* Y2O2S in Pnma: DFT-r2SCAN computed band gap 3.13 eV [lab value: Y2O2S (P-3m1): band gap 4.8 eV]
* CuHf₂N₃ in R3̄m, rhombohedral: DFT-r2SCAN net magnetic moment 0.00 μB per atom
* K₂AgCuF₆ in P4/mmm, tetragonal: DFT-r2SCAN (remark: the magnetic order is undecided) largest atomic moment 0.94 μB, magnetisation 0.09 T, size of the spin polarisation at Fermi level 5 %, lead of parallel spins over the best other order 2 meV per magnetic atom
* YSeS in P2₁/c, monoclinic: DFT-r2SCAN formation energy -1.87 eV per atom
* MnNi₃CuIn in R3m, rhombohedral: DFT-r2SCAN volume 12.9 Å³ per atom
* UOs₂B₂ in I4/mmm, tetragonal: DFT-r2SCAN largest atomic moment 2.01 μB, magnetisation 0.34 T, size of the spin polarisation at Fermi level 24 %, lead of parallel spins over the best other order 89 meV per magnetic atom
* CaMnO₃ in Fddd, orthorhombic: r2SCAN+U computed least direct gap 2.48 eV [lab value: CaMnO3 (Pnma): optical gap 1.55 eV (at room temperature, from the onset of optical conductivity)]
* LiV₃Zn₂B₄ in Pmmm, orthorhombic: DFT-r2SCAN density 5.49 g/cm³, energy above competing phases 120 meV/atom, cohesive energy 4.88 eV/atom, states at Fermi level 0.42 per eV per atom
* RbAuBr₃Cl in P1̄, triclinic: DFT-HSE06 computed band gap 2.45 eV
* NiAs-type IrSn: DFT-PBE formation energy -0.20 eV per atom
* RbPt₂HgTl in I4̄m2, tetragonal: DFT-r2SCAN shear modulus 19 GPa, Young's modulus 52 GPa
* Ca₂Ir₂Pt₇B₅ in Cm, monoclinic: DFT-r2SCAN net magnetic moment 0.00 μB per atom